Simulation summary

At the r2SCAN level, CsK4CuO2S (P4/mmm) (on the lattice of RbK4CuO2S) shows a lowest optical phonon at the zone centre (negative if imaginary) of 47.90 cm⁻¹.
According to revTPSS, GaSeS (Pmna) has a hole mass (harmonic mean over directions) of 0.626 m_e.
At the PBEsol level, Ag4MgCa (No. 216) shows a phonon-limited resistivity at 300 K of 11 μΩ cm.
According to LDA, Zn2SnSiO6 (R3) has a hole mass (harmonic mean over directions) of 2.348 m_e.
According to rigid-ion Morse (force field), TiSiO4 (No. 216) has a volume of 20 Å³ per atom.
According to PBEsol, ZnAuY4 (No. 123) has a density of states within about 0.2 eV of the Fermi level of 1.521 states/eV per atom.
According to HSE06, Cu2SiS3 (No. 36) (biaxially strained by +2.25% in the (010) plane, cell otherwise fixed) has a calculated smallest direct gap of 2.536 eV. In the lab, unstrained Cu2SiS3 (Cc) shows a band gap of 2.56 eV (powder).
According to SevenNet-0 (machine-learned potential), SnGeSi6 (No. 25) (under +4.5% shear between [010] and [001]) has an energy relative to the unstrained cell of 5.511 meV/atom and a shear stress of 1.782 GPa.